DFT results

We ran PET-OMat-S (machine-learned potential) on the neutral Ga vacancy (Vac_Ga) in V5Ga2Si (Fmmm) (32-atom cell, μi = μi(pure element)) and found that its defect formation energy is 1.78 eV.

We ran DFT (PBEsol) on a Zn-on-Al substitution (ZnAl) in Ti5Al2C3 (R-3m) (on 1 of 8 sublattice sites) and found that its energy of substitution is 0.72 eV.

When Sn6Ge14As (P1) (pair in the far arrangement) is calculated with SOGGA, the density of states within about 0.4 eV of the Fermi energy is 0.229 states/eV per atom.

We ran r2SCAN+SOC on the Sc4GaAlN2(11-20) surface (P-6m2) (4.8 Å slab) (remark: doubtful: it includes the strain energy of another functional's geometry) and found that its surface energy γ is 1.63 J/m^2.

We ran DFT (PBEsol) on the Ga3AlPAs3(11-20) surface (P3m1) (9.9 Å slab) and found that its surface energy γ is 0.66 J/m^2.

We ran HSE06 hybrid DFT on a neutral Al-on-Ga antisite (next to 4 N) in Ga5AlN4P2 (R3) (24-atom cell) and found that its theoretical width of the largest electronic gap close to EF is 1.527 eV and its theoretical energy gap between occupied and unoccupied states is 1.527 eV.

When Ti3Ir2Si3 (Cmcm) is calculated with DFT (PBEsol), the density of states within about 0.4 eV of the Fermi energy is 0.656 states/eV per atom.

We ran rMS-RPBEl on Ca2MgO3 (Immm) (remark: doubtful: it includes the strain energy of another functional's geometry) and found that its E_form is -2.62 eV/atom.

We ran r2SCAN meta-GGA on the CaPdZnGa(11-20) surface (R3m) (4.3 Å slab) and found that its surface energy γ is 0.99 J/m^2.

When the (100) surface of Ti4Nb4Zn (I4/mmm) (4.7 Å film) is calculated with DFT (PBEsol), the density of states within about 0.2 eV of the Fermi energy is 1.339 states/eV per atom.

We ran SOGGA on the Sc4Ga2O(100) surface (I4/mmm) (10.4 Å slab) (remark: doubtful: it includes the strain energy of another functional's geometry) and found that its surface energy γ is 1.50 J/m^2.

When the FePt2Ni(100) surface (I-4m2) (5.6 Å slab) is calculated with AM05, the net spin moment is 1.12 μ_B/atom.

When a Pd-on-Pt substitution (PdPt) in orthorhombic platinum silicide (Pd doping level: 6.25%) is calculated with optB88-vdW, the density of states within about 0.4 eV of the Fermi energy is 0.239 states/eV per atom.

We ran r2SCAN meta-GGA on an Y-on-Cd substitution (YCd) in cadmium stannate (Pbam) (on 1 of 8 sublattice sites) and found that its theoretical width of the largest electronic gap close to EF is 1.221 eV and its theoretical energy gap between occupied and unoccupied states is 0.000 eV.

When a neutral interstitial H atom (H_i) in RbNaIrF6 (P312) (27-atom cell, μi = μi(pure element)) is calculated with r2SCAN+D3(BJ), the defect formation energy is -0.13 eV.

We ran r2SCAN meta-GGA on Nb6TaMo4Ti (Immm) and found that its E_form is -0.08 eV/atom.

We ran r2SCAN meta-GGA on the neutral S vacancy (VS) (site 2 of 4) in Rb2AgPS4 (P-1) (32-atom cell, μi = μi(pure element)) and found that its defect formation energy is 1.68 eV.

We ran HSE06 hybrid DFT on the (010) surface of Pt3S4Te2 (C2/m) (11.3 Å film) (remark: doubtful: it includes the strain energy of another functional's geometry) and found that its surface energy γ is 0.84 J/m^2.

We ran r2SCAN meta-GGA on Ca3NSb (P63/mmc) and found that its unit-cell parameter a is 6.853 angstrom and its c is 5.965 angstrom.

When a C-on-N substitution (CN) in Ti4InGeN2 (P-6m2) (on 1 of 8 sublattice sites) is calculated with HSE06 hybrid DFT (remark: doubtful: it includes the strain energy of another functional's geometry), the energy of substitution is 1.14 eV.

When Pt6Ni2Al (C2/m) is calculated with r2SCAN meta-GGA, the E_form is -0.37 eV/atom.

When NiCuS4 (C2/c) is calculated with r2SCAN+rVV10, the density of states within about 0.4 eV of the Fermi energy is 0.491 states/eV per atom.

When the HfInSe2(11-20) surface (R3m) (3.6 Å slab) is calculated with r2SCAN meta-GGA, the density of states within about 0.2 eV of the Fermi energy is 0.399 states/eV per atom.

In the lab, NbCoTe2 (Cmce) shows a volume of 22.05 Å³/atom (diffraction). We ran rVV10 on NbCoTe2 (P3m1) and found that its mean atomic volume is 24.5 A^3/atom.

Experiment gives La2ZnIrO6 (P21/c) an ordered moment of 0.87 μB (monoclinic double perovskite, for Ir, 1.8 K, neutron powder diffraction). We ran HSE06 hybrid DFT on double perovskite La2ZnIrO6 and found that its largest single-site spin moment (m_max) is 0.576 Bohr magnetons.

We ran DFT (PBEsol) on the neutral In vacancy (VIn) (site 2 of 4) in In4Ga2P5As (Pm) (24-atom host supercell) (remark: doubtful: the moment doesn't fit the electron count, so bands are partly filled on this k-mesh) and found that its cell spin magnetic moment is 0.695 Bohr magnetons and its largest single-site spin moment (m_max) is 0.135 Bohr magnetons.

When a Cd-on-Fe substitution (CdFe) in CuAl2-type diiron boride (on 1 of 16 sublattice sites) is calculated with PBEsol+DMFT, the highest long-lived on-site d-electron moment in the paramagnetic (PM) phase is 1.316 Bohr magnetons and the largest instantaneous d-electron local moment is 2.132 Bohr magnetons.

When TiCuNiAl (F-43m) is calculated with r2SCAN meta-GGA, the reflectivity at 589 nm is 45.14 %, the index of refraction at 589 nm is 3.356, the extinction coefficient at 589 nm is 2.344, the index of refraction at 193 nm is 1.545 and the extinction coefficient at 193 nm is 2.263.

When the half-Heusler ScNiSb(110) surface (F-43m) (10.7 Å slab) is calculated with HSE06 hybrid DFT, the ionization potential is 3.97 eV.

When PtPd3Al3Ge (R3) is calculated with mBEEF, the density of states within about 0.4 eV of the Fermi energy is 0.257 states/eV per atom.

When V3Cr3W2 (R-3m) is calculated with AM05 (remark: doubtful: it includes the strain energy of another functional's geometry), the E_form is -0.03 eV/atom.

We ran DFT (PBEsol) on the Mg2Cd3Se2Te3(100) surface (Imm2) (8.9 Å slab) (remark: doubtful: the cells may differ in a second way, such as a distortion that only some of them made, so their differences needn't come from the stated change) and found that its ionization potential is 5.54 eV.